Simulation summary

Y2Ni2Cu2ZnCd [Pc, #7], 2 + 2 superlattice by r2SCAN -> mean interatomic distance between zinc and its 6 nearest neighbouring atoms 2.477 Å, mean interatomic distance between cadmium and its 6 nearest neighbouring atoms 2.610 Å
SnPbMg2Se2Te2 [P3m1, #156], 2 + 2 superlattice by PET-OMat-S (machine-learned potential) -> formation enthalpy -0.7 eV/atom
Rb2Pt3Se2S2 [Fmm2, #42], 1 + 1 superlattice by PBEsol -> mean atomic volume 26 Å³ per atom
BaAg2Sb2 [I4/mmm] by r2SCAN -> D(E) averaged from about 0.4 eV below to about 0.4 eV above EF 0.336 states/eV per atom
Nb6TeS [Pm-3, #200], 1 + 1 superlattice by AM05 -> D(E) averaged from about 0.4 eV below to about 0.4 eV above EF 0.553 states/eV per atom
Cd4S2SeTe [I-4, #82] by PBEsol -> mean atomic volume 28 Å³ per atom
CsZnP [P63/mmc, #194] by PBEsol -> orientationally averaged effective hole mass (harmonic average) 0.187 m0, shear modulus (VRH average) 26.11 GPa, isotropic Young's modulus in the Voigt–Reuss–Hill (VRH) scheme 63.87 GPa, C11 99.31 GPa, C12 28.84 GPa, C13 9.77 GPa
SnS2 [I-42d, #122] by r2SCAN -> D_calc 3.518 g/cc, average nearest-neighbour interatomic distance 2.409 Å, a 5.894 Å, cell length c 9.935 Å, mean interatomic distance between tin and its 4 nearest neighbouring atoms 2.409 Å [observed: SnS2 (berndtite, P-3m1): density = 4.5 g/cm³ (synthetic)]
CaUSi4 [Pmma], 2 + 2 superlattice by mTASK (remark: not the ground state) -> magnetization M 0.4 μB per atom
Ba3STeSe [P2/c, #13], 2 + 2 superlattice by WC (remark: doubtful) -> electron effective mass 0.35 m0
Ta2Cu3Ni3 [P-6m2, #187] by MACE-MPA-0 (machine-learned potential) -> shear modulus (VRH average) 59.16 GPa, isotropic Young's modulus in the Voigt–Reuss–Hill (VRH) scheme 159.2 GPa, C11 247.6 GPa, C12 149.6 GPa, C13 109.5 GPa, C33 309.3 GPa
ZnCdSe2 [R3m, #160], 2 + 2 superlattice by PBEsol -> incompressibility 57 GPa
L12 TaRh3 [Pm-3m, #221] by OFR2 (remark: doubtful: it includes the strain energy of another functional's geometry) -> formation enthalpy -0.6 eV/atom
InAlNSb [P-4m2] by PBEsol -> mean atomic volume 20 Å³ per atom
TiAlRu [Pmma, #51], 2 + 2 superlattice by PBEsol -> formation enthalpy -0.5 eV/atom
BeAl2Te4 [I-4] by rSCAN (remark: doubtful: it includes the strain energy of another functional's geometry) -> formation enthalpy -0.5 eV/atom
VWB4 [Pmma, #51], 2 + 2 superlattice by r2SCAN -> formation enthalpy -0.4 eV/atom
SnSeS [Pc, #7], 2 + 2 superlattice by DD-RSH-CAM (remark: doubtful: differences from other cells or methods may come from unequal k-meshes, smearings or other settings) -> theoretical E_gap 3.1 eV [observed: SnSeS (alloy, P-3m1): band gap = 1.59 eV (nanostructure, diffuse reflectance)]
Cu2PdAuSn2 [I4mm, #107], 1 + 1 superlattice by LDA (VWN) -> D(E) averaged from about 0.4 eV below to about 0.4 eV above EF 0.332 states/eV per atom
Y2Ag2SiGe [P-3m1, #164], 2 + 2 superlattice by PET-MAD-S 1.6 (machine-learned potential) -> formation enthalpy -0.6 eV/atom
Sr2Y2CuAgSeSTe4 [Cm], 2 + 2 superlattice by r2SCAN -> orientationally averaged effective hole mass (harmonic average) 0.411 m0
1T-HfS2 [P-3m1] by HSE06+D3 -> mean atomic volume 23 Å³ per atom
BaMg2CuIn [I4mm, #107] by vdW-DF-cx (remark: doubtful: it includes the strain energy of another functional's geometry) -> formation enthalpy -0.2 eV/atom
Mn2Fe4SnSi [P4/nmm], 2 + 2 superlattice by PET-OMat-S (machine-learned potential) -> shear modulus (VRH average) 82.76 GPa, isotropic Young's modulus in the Voigt–Reuss–Hill (VRH) scheme 209.8 GPa, VRH Poisson's ratio 0.268, polycrystalline P-wave velocity 5.620 km s⁻¹, transverse wave speed cT in a polycrystalline solid 3.164 km s⁻¹, elastic Debye temperature θD 457.1 K